{"formula": "Al2GeI8", "sg": "C2/m", "xc": "r²SCAN+rVV10", "magnetic moment [μ_B/atom]": 0.00}
{"formula": "HgGaSbTe", "sg": "R3m", "case": "interstitial Na", "xc": "a hydrogen-like model (on r²SCAN+rVV10's band mass)", "remark": "a hydrogen-like estimate", "donor ionization energy ΔED from the conduction band edge [eV]": 0.00, "trap depth of the deepest defect level, relative to the nearest band edge [eV]": 0.00}
{"formula": "NaPdH2", "sg": "P4/mmm", "xc": "r²SCAN", "magnetic moment [μ_B/atom]": 0.00}
{"formula": "GeICl3", "sg": "P21/m", "xc": "r²SCAN+rVV10", "mass density [g/cc]": 3.01, "energy above the convex hull of competing phases [meV per atom]": 14, "cohesive energy per atom [eV atom⁻¹]": 2.82}
{"formula": "Ni8GaSn8O3(BO3)15", "sg": "R3", "xc": "r²SCAN+U", "mass density [g/cc]": 5.25, "energy above the convex hull of competing phases [meV per atom]": 22}
{"formula": "Bi12FeTa3O28", "sg": "P1", "case": "gap: HSE06, wavelength: 589, thickness: 500", "xc": "r²SCAN with independent particles and HSE06's gap", "polarization anisotropy of the absorption onset [eV]": 0.12, "optical absorption coefficient α at 589 nm [per μm]": 6.12, "theoretical maximum solar cell efficiency for a film 500 nm thick [%]": 28.7, "ion-clamped dielectric constant within the independent-particle approximation (IPA)": 7.02}
{"formula": "Sc6Pt5", "sg": "I4/mmm", "case": "(001) surface plane", "xc": "r²SCAN+rVV10", "γ_surf [J m⁻²]": 1.31}
{"formula": "L12 YPd3", "sg": "Pm-3m", "case": "(111) surface", "xc": "RPBE", "remark": "on (111), next to Pd and Y", "dissociation barrier of adsorbed O2 (RPBE) [eV]": 0.289, "DFT-RPBE energy of side-by-side O2 dissociation products [eV]": -3.18}
{"formula": "Y3Al", "sg": "Pm-3m", "xc": "r²SCAN", "shear modulus of elasticity [GPa]": 32, "E [GPa]": 80}
{"formula": "Tb(SeO3)Cl", "sg": "Pnma", "case": "(010) surface plane", "xc": "r²SCAN+rVV10", "remark": "4f levels left out", "CBM depth below vacuum (semi-local functional) [eV]": 2.77, "ionization potential (semilocal DFT) [eV]": 7.68}
{"formula": "Mg2HgSe3", "sg": "Cc", "xc": "PBEsol-1/2", "offset of the smallest direct gap above the band gap calculated with PBEsol-1/2 [eV]": 0.00}
{"formula": "Hf3GaC2", "sg": "P63/mmc", "case": "(10-10) surface plane", "xc": "r²SCAN", "vacuum work function [eV]": 3.64}
{"formula": "Mg2Pt3In", "sg": "Cmmm", "case": "(010) surface plane", "xc": "r²SCAN", "γ_surf [J m⁻²]": 1.37}
{"formula": "Mg3BN3", "sg": "P63/mmc", "case": "interstitial P", "xc": "r²SCAN, against HSE06's band edges", "donor ionization energy ΔED from the conduction band edge [eV]": 0.73, "acceptor ionization energy ΔEA from the valence band edge [eV]": 1.81, "trap depth of the deepest defect level, relative to the nearest band edge [eV]": 0.73}
{"formula": "Zr3TlS", "sg": "Cmcm", "xc": "r²SCAN", "magnetic moment [μ_B/atom]": 0.00}
{"formula": "chalcopyrite copper indium selenide", "sg": "I-42d", "xc": "r²SCAN+rVV10", "mass density [g/cc]": 5.77, "energy above the convex hull of competing phases [meV per atom]": -33, "cohesive energy per atom [eV atom⁻¹]": 3.58, "experiment": "density = 5.77 g/cm³ (chalcopyrite), cohesive energy = 3.239 eV per atom (heat of atomization)"}
{"formula": "Ba2CdBr6", "sg": "P21/c", "xc": "an estimate of Ce³⁺'s light (r²SCAN+U ΔSCF and a learned potential's force constants, scaled to measurement)", "estimated Eem (Ce³⁺, 5d→4f) [eV]": 3.54}
{"formula": "TiVC2", "sg": "R-3m", "xc": "GGA-PBEsol", "calculated electronic band gap [eV]": 0.00}
{"formula": "Cd8Ga7SbP8S8", "sg": "P1", "xc": "DD-r²SCANH with spin-orbit coupling", "calculated electronic band gap [eV]": 1.48}
{"formula": "PtZn4", "sg": "I4/m", "case": "(110) surface", "xc": "r²SCAN", "vacuum work function [eV]": 3.56}
{"formula": "HfZrAs", "sg": "Pnnm", "case": "interstitial hydrogen", "xc": "r²SCAN", "H binding energy (one added atom) [eV]": 0.72, "V(host + one H atom) − V(host) [Å³]": 0.9, "change in total magnetic moment of the cell on adding one H atom [μB]": 0.00}
{"formula": "orthorhombic platinum monosilicide", "case": "(101) surface plane, slab: large", "xc": "RPBE", "adsorption energy of atomic hydrogen at the GGA-RPBE level [eV]": -0.34}
{"formula": "BaLaCuTe3", "sg": "Pnma", "xc": "HSE06 with spin-orbit coupling where it matters, at 300 K", "m*_DOS,h (HSE06) [m_e]": 0.63}
{"formula": "Tl2Cu2SnTe4", "sg": "Ibam", "xc": "r²SCAN", "formation energy from the elements [eV atom⁻¹]": -0.21}
{"formula": "Ni3Sn", "sg": "Pmmn", "case": "(001) surface plane, non-spin-polarized", "xc": "r²SCAN", "vacuum work function [eV]": 4.70}
{"formula": "Sr4FeO6", "sg": "R-3c", "case": "(02-21) surface plane", "xc": "r²SCAN", "γ_surf [J m⁻²]": 0.93}
{"formula": "Ge3Te2S", "sg": "P3m1", "xc": "HSE", "calculated minimum direct band gap [eV]": 0.95, "calculated band gap with SOC [eV]": 0.49}
{"formula": "HfGe", "sg": "Pnma", "case": "dilute V impurity", "xc": "GGA-PBEsol", "enthalpy of dissolution per V atom [eV]": 0.40, "solution energy of V at the solubility limit [eV]": 1.19, "change in crystal volume on incorporating a single vanadium impurity [Å³]": -6.2}
{"formula": "Sr6P3N", "sg": "P21/c", "xc": "an optimally tuned hybrid with spin-orbit coupling", "calculated electronic band gap [eV]": 1.85}
{"formula": "tetrafluorobenzoquinone (C6O2F4)", "sg": "P21/c", "xc": "DD-RSH-CAM", "calculated electronic band gap [eV]": 4.57}
{"formula": "CaAl2Si2-type BaMg2As2", "case": "(10-12) surface plane", "xc": "r²SCAN", "γ_surf [J m⁻²]": 0.68}
{"formula": "Sc7Mg5", "sg": "Cm", "xc": "r²SCAN", "atomic volume [Å^3/atom]": 24.1}